First-principles data

| Formula | Space group | System | Theory | Remark | Result | measured |
|---|---|---|---|---|---|---|
| Cd6ZnS7 | Cm | - | Stillinger-Weber (force field) | - | shear modulus (Hill average) 38.69 GPa; Young's modulus (Hill average) 96.19 GPa; Poisson's ratio (Hill average) 0.243; longitudinal speed of sound in a polycrystal 4.897 km/s; transverse speed of sound in a polycrystal 2.853 km/s; elastic Debye temperature 326.4 K | - |
| AgLiS | Pnma | - | PET-OMAD-S (machine-learned potential) | - | shear modulus (Hill average) 11.88 GPa; Young's modulus (Hill average) 30.30 GPa; highest zone-centre vibration of the computed cell 398.6 cm⁻¹; Poisson's ratio (Hill average) 0.275; longitudinal speed of sound in a polycrystal 2.898 km/s; transverse speed of sound in a polycrystal 1.614 km/s | - |
| PtNi5 | C2/m | - | MACE-MPA-0 (machine-learned potential) | - | shear modulus (Hill average) 90.77 GPa; Young's modulus (Hill average) 239.1 GPa | - |
| LuScZr2O7 | Imma | - | MACE-MPA-0 (machine-learned potential) | - | shear modulus (Hill average) 80.19 GPa; Young's modulus (Hill average) 206.8 GPa | - |
| Hf2Zr2C3N | R3m | - | PET-MAD-S 1.6 (machine-learned potential) | - | shear modulus (Hill average) 160.2 GPa; Young's modulus (Hill average) 386.4 GPa; elastic constant C11 428.0 GPa; elastic constant C12 109.9 GPa; elastic constant C13 122.8 GPa; elastic constant C33 406.3 GPa | - |
| HfTiMo2Si4 | Pm | - | PET-OMat-S (machine-learned potential) | - | shear modulus (Hill average) 84.59 GPa; Young's modulus (Hill average) 218.5 GPa; Poisson's ratio (Hill average) 0.291; longitudinal speed of sound in a polycrystal 6.261 km/s; transverse speed of sound in a polycrystal 3.397 km/s; elastic Debye temperature 457.3 K | - |
| WMo2N3 | P-3m1 | - | SevenNet-0 (machine-learned potential) | - | shear modulus (Hill average) 129.5 GPa; Young's modulus (Hill average) 348.3 GPa; energy relative to the P-6m2 order 1.072 meV/atom; Poisson's ratio (Hill average) 0.345; longitudinal speed of sound in a polycrystal 6.959 km/s; transverse speed of sound in a polycrystal 3.389 km/s | - |
| In2GaAlS6 | P-6m2 | - | SevenNet-0+D3(BJ) (machine-learned potential) | - | shear modulus (Hill average) 18.32 GPa; Young's modulus (Hill average) 50.92 GPa; elastic constant C11 92.32 GPa; elastic constant C12 76.69 GPa; elastic constant C13 57.60 GPa; elastic constant C33 127.0 GPa | - |
| CaCd2As2 | P-3m1 | in the CaCd2P2 lattice | GGA-PBEsol | - | shear modulus (Hill average) 37.47 GPa; Young's modulus (Hill average) 97.21 GPa; elastic constant C11 141.9 GPa; elastic constant C12 64.31 GPa; elastic constant C13 50.02 GPa | - |
| PbSi3C3Sn | P3m1 | - | SevenNet-l3i5 (machine-learned potential) | doubtful: it relaxed to a cell whose proportions differ from the given one's by over 8% | shear modulus (Hill average) 41.04 GPa; Young's modulus (Hill average) 108.2 GPa; elastic constant C11 188.5 GPa; elastic constant C12 65.80 GPa; elastic constant C13 56.95 GPa; elastic constant C33 163.2 GPa | - |
| AlBP2 | R3m | - | r2SCAN+D3(BJ) | - | shear modulus (Hill average) 78.52 GPa; Young's modulus (Hill average) 190.7 GPa; elastic constant C11 207.6 GPa; elastic constant C12 47.45 GPa; elastic constant C13 51.96 GPa | - |
| c-Si | - | - | PET-OMAD-S (machine-learned potential) | - | shear modulus (Hill average) 50.73 GPa; Young's modulus (Hill average) 127.6 GPa; elastic constant C11 137.5 GPa; elastic constant C12 63.03 GPa; elastic constant C44 62.43 GPa; Poisson's ratio (Hill average) 0.258 | shear modulus 66.6 GPa (isotropic aggregate from single-crystal elastic constants), Young's modulus 169 GPa (along cantilever length), C11 167.4 GPa (diamond structure, elastic wave velocity), C12 64 GPa (cubic, single crystal, 298 K, adiabatic), C44 79.6 GPa (diamond, single crystal, pure), Poisson's ratio 0.22 (polycrystal, polysilicon) |
| Na3As | P63/mmc | - | PET-OMat-S (machine-learned potential) | - | shear modulus (Hill average) 12.40 GPa; Young's modulus (Hill average) 31.05 GPa; elastic constant C11 41.92 GPa; elastic constant C12 16.11 GPa; elastic constant C13 5.64 GPa; elastic constant C33 48.94 GPa | - |
| KLiS | P63/mmc | - | PET-OMAD-S+D3(BJ) (machine-learned potential) | - | shear modulus (Hill average) 24.13 GPa; Young's modulus (Hill average) 58.11 GPa; elastic constant C11 75.32 GPa; elastic constant C12 21.92 GPa; elastic constant C13 16.88 GPa; elastic constant C33 43.88 GPa | - |
| Pt3Al | Pm-3m | - | CHGNet 0.3.0 (machine-learned potential) | - | shear modulus (Hill average) 28.82 GPa; Young's modulus (Hill average) 82.51 GPa; elastic constant C11 235.2 GPa; elastic constant C12 182.6 GPa; elastic constant C44 30.62 GPa; Poisson's ratio (Hill average) 0.431 | - |
| wurtzite AlSb | P63mc | - | GGA-PBE | - | shear modulus (Hill average) 28.36 GPa; Young's modulus (Hill average) 71.39 GPa; elastic constant C11 91.18 GPa; elastic constant C12 32.70 GPa; elastic constant C13 22.91 GPa | AlSb (F-43m): shear modulus 31.9 GPa, Young's modulus 83 GPa (polycrystal, 298 K) |